First-principles data

Sr2Cu2O5 [Pbam], -2.4% uniaxial strain along [100]; DFT-HSE06; average volume per atom: 12.2 Å³ per atom
cubic Cu7Zn [Fm-3m]; MACE-MPA-0 (machine-learned potential); arithmetic mean of the Voigt and Reuss shear moduli: 43.44 GPa; VRH Young's modulus: 116.7 GPa; single-crystal elastic constant C11: 148.4 GPa; single-crystal elastic constant C12: 112.1 GPa; single-crystal elastic constant C44: 76.81 GPa; Poisson's ratio ν_H in the Hill approximation: 0.343
tetragonal Bi2Sr5OTe [P4/mmm], at 3 GPa; DFT-r2SCAN; average volume per atom: 31.4 Å³ per atom
tetragonal Al3LaMg4 [P4/mmm], ε_biax = -1% in the (100) plane; DFT-PBEsol; average volume per atom: 23.4 Å³ per atom
rhombohedral bismuth bromide (BiBr3) [R-3]; HSE06+D3; calculated band-gap energy: 3.65 eV
rhombohedral GeCl3 [R-3]; DFT (LDA); average volume per atom: 27.2 Å³ per atom
tetragonal InCs2F5 [P4/mmm]; GAM; average volume per atom: 24.9 Å³ per atom
Cu2SnTe3 [Imm2], at 3 GPa; DFT-r2SCAN; unit-cell parameter a: 4.288 Å; b lattice parameter: 12.77 Å; unit cell dimension c: 5.973 Å; mass density: 6.383 g/cm³; avg. NN distance r_NN: 2.563 Å; minimum first-shell coordination distance d_min of Cu: 2.524 Å; vs measured: Cu2SnTe3 (Imm2): a = 4.274, b = 12.833 Å (powder XRD, on the paper's own axes); Cu2SnTe3 (phase not stated) at ambient pressure: density = 6.23 g/cm³ (directly measured, not X-ray)
tetragonal GaRu2La2Si [P4mm]; DFT-HSE06; D(E) averaged from about 0.2 eV below to about 0.2 eV above E_F: 0.688 states/eV per atom
rhombohedral lead metastannate (PbSnO3) [R-3c], at 6 GPa; DFT-HSE06 (remark: doubtful: it includes the strain energy of another functional's geometry); enthalpy difference with respect to the Fd-3m structure: -159.6 meV atom⁻¹
tetragonal CuNpSbO [P4/nmm], +3.6% [110]/[001] shear strain; DFT-PBEsol; avg. NN distance r_NN: 2.424 Å; minimum first-shell coordination distance d_min of Cu: 2.566 Å; largest Cu–ligand distance in the first coordination shell: 2.921 Å
SnTe3 [P4/nmm], started as P21/m; DFT-HSE06; calculated band-gap energy: 0.00 eV